Computed values

We ran DFT (r2SCAN) on CaMgO2 (space group Pmmn) and found that its atomic volume is 11.6 A^3/atom. We ran hybrid DFT (HSE06) on Li3BiO3 (space group No. 148) and found that its calculated smallest direct band-gap energy Eg,dir is 4.17 eV and its calculated band gap in the presence of spin-orbit coupling is 3.69 eV. We ran DFT (r2SCAN) on ordered IrSn1.5Ge0.5 (space group No. 166) and found that its calculated VBM–CBM gap is 0.00 eV. We ran DFT (r2SCAN) on ScIn2(BO3)3 (space group No. 15) and found that its ΔEf is -2.62 eV per atom. When BAs3N (space group No. 1) is calculated with DFT (r2SCAN), the net spin moment is 0.00 μB/atom. When the Cs2LiAlAs2(010) surface (space group No. 72) is calculated with band alignment in G0W0 (on r²SCAN's bands), the quasiparticle ionisation energy (IE) from G_0W_0 is 2.25 eV and the G0W0 electron affinity of the most stable surface is -0.34 eV. When KBC6H2 (space group No. 12) is calculated with hybrid DFT (HSE06), the calculated smallest direct band-gap energy Eg,dir is 1.27 eV. We ran DFT (r2SCAN) on BaLa3Cu2N4 (space group No. 38) and found that its net spin moment is 0.00 μB/atom. When the (10-11) surface of HfSe (space group P-6m2) is calculated with DFT (r2SCAN), the specific surface energy is 1.45 J/m^2. We ran r²SCAN+rVV10 on BaCuGeO (space group No. 139) and found that its net spin moment is 0.00 μB/atom. We ran HSEsol on Ga2S3 (space group P42nm) and found that its net spin moment is 0.00 μB/atom. We ran DFT (r2SCAN) on Nb3O4N2 (space group No. 86) and found that its ΔEf is -2.17 eV per atom. When SmMgCu (space group P-62m) is calculated with DFT (r2SCAN), the bulk modulus B is 59 GPa. We ran a hybrid's calculation of manganese's light (HSE06 ΔSCF on r²SCAN+U's structure, scaled to measurement) on Mg3Sc(AsO4)(SO4)3 (space group No. 115) and found that its emission energy Eem of Mn²⁺ is 2.58 eV. We ran DFT-LDA on Rh5Cd2B2As (space group No. 127) and found that its ΔEf is -0.35 eV per atom. We ran DFT (r2SCAN) on Gd16Ga8O35 (space group No. 1) and found that its ΔEf is -3.17 eV per atom. When Ce2Rh2O7 (space group No. 227) is calculated with DFT (r2SCAN), the bulk modulus B is 213 GPa. We ran r²SCAN+rVV10 on Zr3Te2 (space group No. 139) and found that its modulus of rigidity is 38 GPa and its E is 92 GPa. We ran an optimally tuned hybrid (PBE-based) on Zn9Ge8Ta2O30 (space group No. 146) and found that its tuned percentage of short-range HF exchange is 25.3 % and its spread of the Wannier function used for tuning is 1.08 Å². We ran DFT (r2SCAN) on Ti3C2As (space group No. 194) and found that its atomic volume is 12.2 A^3/atom. We ran hybrid DFT (HSE06) on Ca2CuAlO4 (space group No. 123) and found that its calculated VBM–CBM gap is 3.10 eV. We ran the study of adsorption in HSE06+D4 (starting from r²SCAN's structures) on the KLaCu2Sb2S6(110) surface (space group No. 31) (slab: large) and found that its ΔE_ads(CO) at the HSE06-D4 level is -0.84 eV. When HfTi2Ga (space group No. 164) is calculated with DFT (r2SCAN), the bulk modulus B is 116 GPa. When Li2Mg2Si3Te3Se6 (space group No. 1) is calculated with the study of doping limits (r²SCAN, against HSE06's band edges), the p-type doping limit above the VBM is 1.27 eV, the n-type doping limit below the CBM is 1.18 eV and the lesser of the p-type doping limit above EV and the n-type doping limit below EC is 1.18 eV.